DFT results

* Zr2InC MAX phase (11-20) (P63/mmc, no. 194), thickness t = 6.7 Å: PBEsol density of states within about 0.2 eV of the Fermi level 0.781 states/eV per atom
* ZrCuSiAs (P4/nmm): PBE density of states within about 0.4 eV of the Fermi level 0.186 states/eV per atom
* cubic SeS3 (Im-3m, no. 229): AM05 (remark: doubtful: the cell and its end members may not have kept one structure) energy of mixing from S and Se in the Pm-3m structure 15.45 meV/atom
* cubic Na5C3N6 (Im-3m, no. 229), neutral N_C, 28-atom simulation cell: PBE (remark: doubtful: the average over energy may be far from the value at the Fermi level itself, and can even change the other way) density of states within about 0.4 eV of the Fermi level 0.211 states/eV per atom
* tetragonal V2ZnAl (1 1 0) (P4/mmm, no. 123), thickness t = 9.1 Å: PBE (remark: doubtful: it includes the strain energy of another functional's geometry) surface energy 1.83 J/m²
* Cu2Sb-type dimanganese arsenide (0 0 1), thickness t = 6.3 Å: PBEsol work function 3.87 eV
* orthorhombic CoNiGe2 (0 1 0) (Pmn21, no. 31), thickness t = 5.3 Å: PBEsol surface energy 2.34 J/m²
* B2 CoFe (Pm-3m): PBE net magnetic moment 2.29 μB per atom [measured: saturation moment per atom = 2.42 μB (magnetization)]
* WS2, As substituting for S in a sheet, 4.17% As: PBE work function 5.70 eV
* Si4GeC3 (P-43m): optB88-vdW energy of mixing from SiGe and SiC in the F-43m structure 419.2 meV/atom
* GaPO4 (I-4), (100) surface, 7.4 Å film: WC (remark: doubtful: it includes the strain energy of another functional's geometry) surface energy 0.90 J/m²
* tetragonal ordered ZnSe0.5S0.5 (P-4m2, no. 115), P_S, sublattice concentration 1/8: r²SCAN (remark: doubtful) substitution energy 2.41 eV
* monoclinic WMo2Ge4Si2 (0 0 1) (C2/m, no. 12), thickness t = 18.7 Å: PBEsol density of states within about 0.2 eV of the Fermi level 0.363 states/eV per atom
* wurtzite aluminium phosphide (11-20) (P63mc, no. 186), thickness t = 9.7 Å: PBEsol surface energy 0.91 J/m²
* monoclinic Sc4Y3N7 (C2/m, no. 12), neutral Va_Y (site 1 of 2), supercell size: 42 atoms, reference: pure elements: r2SCAN+rVV10 formation energy 9.21 eV
* tetragonal ordered Sc0.6Ga0.4N (1 1 0) (I4/mmm, no. 139), thickness t = 8.8 Å: LDA ionization potential 4.29 eV